Computed values

orthorhombic Cu<sub>2</sub>HgSiTe<sub>4</sub> (Aem2, no. 39) by r2SCAN meta-GGA -> CBM effective mass 0.06 m_0
NiSi2 (Fm-3m) by DFT (PBEsol) -> bulk modulus 158 GPa
monoclinic PdNiTe<sub>2</sub>Se<sub>2</sub> (P2/m, no. 10) by PET-OMat-S (machine-learned potential) (remark: without LO-TO splitting) -> highest optical phonon frequency at Γ 226 cm-1
BiSbSe<sub>3</sub>, two-dimensional crystal by DFT (PBE) (remark: doubtful) -> ionisation energy 5.65 eV
cubic Cs<sub>2</sub>TlBiI<sub>6</sub> (Fm-3m, no. 225) by PW91 (remark: doubtful: it includes the strain energy of another functional's geometry) -> formation energy -1.25 eV atom⁻¹
tetragonal Hf<sub>4</sub>ZnSi (I422, no. 97), +2% uniaxial strain parallel to [110] by PET-OMAD-S (machine-learned potential) -> E<sub>strained</sub> − E<sub>unstrained</sub> 3.214 meV/atom, tension-positive uniaxial stress 2.747 GPa
Ti2Pt2SiGe (P-4m2) by r2SCAN meta-GGA -> atomic volume 17.2 A^3/atom
tetragonal YRu<sub>2</sub>P<sub>2</sub> (I4/mmm, no. 139), +2% uniaxial strain parallel to [001] by PET-OMat-S (machine-learned potential) -> atomic volume 15.9 A^3/atom
MoS<sub>2</sub>, two-dimensional crystal by DFT (PBE) -> EA 4.29 eV
RbGaCuP2 (P-4m2) by DFT-LDA -> atomic volume 22.9 A^3/atom
Re2CoSi (F-43m) by WC -> net magnetic moment μ 0.45 μB/atom
tetragonal CSi<sub>3</sub> (P-4m2, no. 115) by AM05 -> bulk modulus 127 GPa
orthorhombic Pb<sub>3</sub>ZrHf<sub>2</sub>O<sub>9</sub> (Cmmm, no. 65) by HSE06 hybrid DFT -> calculated lowest direct bandgap 3.502 eV
rhombohedral TiSiC<sub>2</sub> (R3m, no. 160) by DFT (PBEsol) -> reciprocal of the direction-averaged inverse hole effective mass 1.395 m_0, VRH shear modulus G 64.39 GPa, E<sub>VRH</sub> 173.5 GPa, elastic stiffness constant C<sub>11</sub> 348.7 GPa, elastic stiffness constant C<sub>12</sub> 112.9 GPa
Sr2MnO3Cl (P4/nmm), no spin by DFT-LDA (remark: doubtful: it includes the strain energy of another functional's geometry) -> energy relative to the FM-initialized state 727.5 meV per Mn atom
tetragonal SiZrO<sub>4</sub> (P-4m2, no. 115) by SevenNet-0 (machine-learned potential) -> formation energy -2.54 eV atom⁻¹ [experiment: SiZrO4 (zircon, I41/amd): formation enthalpy -2033.4 kJ/mol (298 K)]
SiSe2 (P6222) by r2SCAN meta-GGA -> CBM effective mass 0.20 m_0
rhombohedral LuGaAl<sub>2</sub>O<sub>6</sub> (R3, no. 146), +2.4% equibiaxial strain in (10-10), other strain components zero by HSE06@PBE -> calculated bandgap 5.02 eV
GeBi2Ga2Te7 (P3m1), at 6 GPa by r2SCAN+rVV10 -> change in cell volume -11.85 %
rhombohedral Co<sub>3</sub>PdSi<sub>4</sub> (R3, no. 146), (10-10)-plane biaxial strain: -1% by PET-OMat-S (machine-learned potential) -> E<sub>strained</sub> − E<sub>unstrained</sub> 2.588 meV/atom, mean biaxial stress (tension positive) -3.513 GPa
orthorhombic KAgAlF<sub>5</sub> (Pmmm, no. 47), [001]–[100] shear strain: +3.38% by rSCAN -> calculated bandgap 3.72 eV
HgBi2 (P6/mmm) by DFT-LDA -> elastic Debye temperature θ<sub>D</sub> 119.1 K
Sr2ZnWO6 (P21/c) by DFT (PBE) -> atomic volume 12.9 A^3/atom [experiment: volume 12.52 Å³/atom (diffraction)]
trigonal TiSn<sub>2</sub>S<sub>3</sub>Se<sub>3</sub> (P3m1, no. 156), (0001)-plane biaxial strain: -2.25% by HSE06 hybrid DFT -> calculated lowest direct bandgap 0.928 eV